Simulation summary

[PBE] ordered Mg₃Ga₀.₅Al₁.₅O₆ (Cm): volume = 11.0 Å³/atom
[PBE] β-Si₃N₄, Ge at the N position (Ge(N)) (site 2 of 2), sublattice concentration 1/16: lattice constant c = 2.954 Å, mean distance from the doped site to its 3 nearest neighbours = 2.315 Å, change in volume per atom = 3.373 %
[r²SCAN] ordered GaP₀.₅As₀.₅ (P3m1), neutral As self-interstitial (Asᵢ), 36-atom supercell (remark: doubtful: the moment doesn't fit the electron count, so bands are partly filled on this k-mesh): net spin moment of the cell = 0.750 μB, largest spin moment on one atom = 0.133 μB
[HSE06@PBE] wurtzite Si₀.₅Ge₀.₅ (P6₃mc), (101̄0) face, hydrogen-terminated film, 6.8 Å thick (remark: doubtful: differences from other cells or methods may come from unequal k-meshes, smearings or other settings): calculated band gap = 1.72 eV; vs expt.: Si0.5Ge0.5 (alloy, amorphous): optical gap = 1.43 eV (film, hydrogenated a-Si,Ge:H, about 50 at.% Ge, magnetron sputtered, Tauc plot)
[r²SCAN] Ta2NbIr (Fm-3m), Hf substituting for Nb, 1 in 8: lattice constant a = 6.447 Å, mean distance from the doped site to its 8 nearest neighbours = 2.819 Å, change in volume per atom = 0.357 %
[PBEsol] Ni₆GaSi (P4/mmm), Pt at the Ni position (Pt(Ni)) (next to 4 Ga and 8 Ni), sublattice concentration 1/24: substitution energy = -0.19 eV
[AM05] ZrTiH2 (Pmmm), neutral Ti interstitial, 32-atom cell: density of states within about 0.4 eV of the Fermi level = 0.637 states/eV per atom
[PBEsol] TiMoN₂O₂ (C2/m): lowest optical phonon at the zone centre (negative if imaginary) = 77.21 cm⁻¹, mean electronic relative permittivity = 10.02, long-wavelength refractive index (mean over directions) = 3.165
[PBE] double perovskite Sr₂NiWO₆ (I4/m), (100) face, 11.2 Å slab (remark: not the ground state): mean distance to the nearest neighbour = 2.004 Å, distance between the film's outermost nuclei = 11.16 Å, shortest distance between two atoms = 1.782 Å
[PBE0@PBE] ordered Cd₀.₂₅Zn₀.₇₅Se₀.₅Te₀.₅ (Cmm2): calculated band gap = 2.11 eV
[r2SCAN+rVV10] MgSn₃O₄ (Pmm2), sheet, 1-layer slab: calculated band gap = 2.96 eV
[PBE] C54 TiSi₂ (Fddd), (100) face, 4.8 Å slab: work function = 3.89 eV; vs expt.: TiSi2 (Fddd): work function = 3.95 eV
[PBEsol+D3(BJ)] MgZnF4 (I41md) (remark: doubtful: it includes the strain energy of another functional's geometry): energy of formation = -2.90 eV/atom
[LDA] 2H-GaP, (101̄0) face, 13.3 Å slab: calculated smallest direct gap = 1.478 eV; vs expt.: GaP (wurtzite, P63mc): band gap = 2.13 eV (nanostructure, 4 K)
[r²SCAN] ThCr2Si2-type BaRu₂As₂ (I4/mmm), (101) face, 4.0 Å slab (remark: doubtful: it includes the strain energy of another functional's geometry): surface energy = 1.27 J/m2
[PBE] HfTiCO (R3m), Zr substituting for Ti, 1 in 7: density of states within about 0.4 eV of the Fermi level = 0.349 states/eV per atom
[revPBE] sphalerite-type CdTe, (110) face, 9.3 Å slab: electron affinity = 3.80 eV; vs expt.: CdTe (cubic, F-43m): electron affinity = 4.4 eV
[PBE+D3(BJ)] Nb3WS5Te3 (Cm): mean distance from W to its 3 nearest neighbours = 2.420 Å, mean distance from Nb to its 3 nearest neighbours = 2.438 Å
[LDA] LaScTa₂O₈ (C2): density = 7.856 g/cm³, mean distance to the nearest neighbour = 1.957 Å, lattice constant a = 6.872 Å, lattice constant b = 10.79 Å, lattice constant c = 4.987 Å, β of the conventional cell = 129.6 °
[MACE-MPA-0 (machine-learned potential)] Na₂AgCuO₄ (Pm), neutral Cu-on-Ag antisite defect (Cu(Ag)), +0.5% biaxial strain in the (100) plane of the ordered structure, 32-atom supercell, referenced to the pure elements: defect formation energy = -1.42 eV
[r²SCAN] K3NbO8 (I-42m), neutral K vacancy (12-fold site), 24-atom cell: net spin moment of the cell = 0.999 μB, largest spin moment on one atom = 0.112 μB
[LDA] CaB₆ (Pm3̄m), (110) face, 5.8 Å slab (remark: doubtful): work function = 5.28 eV; vs expt.: CaB6 (Pm-3m): work function = 2.86 eV (Richardson constant 2.6 A/cm2K2)
[PBEsol] ordered NbAs₀.₅P₀.₅ (Imm2), (010) face, 6.8 Å slab: density of states within about 0.2 eV of the Fermi level = 0.640 states/eV per atom
[HSE06@PBE] ordered Ge₀.₅Si₀.₅O₂ (C222₁), (110) face, 15.0 Å slab: calculated smallest direct gap = 6.215 eV